Computed values

| crystal | symmetry | case | measured | method | remark | result |
|---|---|---|---|---|---|---|
| ordered Mg0.25Cd0.75S0.5Se0.5 | R3m | - | - | r2SCAN+rVV10 | - | computed electronic band gap 0.57 eV |
| ordered Hg0.5Zn0.5S | Pna21 | biaxially strained by +1% in the (001) plane | - | Stillinger-Weber (force field) | without LO-TO splitting | maximum zone-center phonon frequency (no LO-TO splitting) 440 1/cm |
| SrSbBiO6 | P312 | - | - | r2SCAN meta-GGA | - | electron effective mass m* 0.47 m_0 |
| CoCu4In | F-43m | - | - | GGA-PBEsol | not the ground state | crystallographic density Dx 9.256 g/cm³; average nearest-neighbour interatomic distance 2.515 Å; unit-cell edge length a 6.747 Å; average nearest-neighbor distance at the 16-coordinate Co site 2.827 Å |
| Cd3S2Te | R3m | - | - | HSE06 hybrid DFT | - | computed electronic band gap 0.84 eV |
| vanadium(IV) telluride | P-6m2 | ε_biax = +2% in the (0001) plane, all other strains zero | - | DFT-LDA | - | net magnetization 0.31 Bohr magnetons per atom |
| MgZnO2 | R-3m | +1.6% uniaxial strain along [0001] | - | MACE-MPA-0 (machine-learned potential) | - | E_strain 2.050 meV per atom; uniaxial stress σ (positive in tension) 4.146 GPa |
| SrGa2P2 | P63/mmc | - | - | GGA-PBEsol | - | computed electronic band gap 0.00 eV |
| SrO2 | Cmcm | -2% uniaxial strain along [100] | unstrained SrO2 (I4/mmm): highest zone-centre phonon = 865 cm⁻¹ (powder, Raman) | r2SCAN meta-GGA | without LO-TO splitting | maximum zone-center phonon frequency (no LO-TO splitting) 885 1/cm |
| Al3N2As | I-4m2 | - | - | HISS | doubtful | computed electronic band gap 0.73 eV |
| ZrCr2 | Fd-3m | in the unit cell of NbCr2 | - | LAK | - | computed electronic band gap 0.00 eV |
| Lu3BiSb2O6 | C2/m | - | - | HSE06 hybrid DFT | - | mean atomic volume 17.1 Å^3/atom |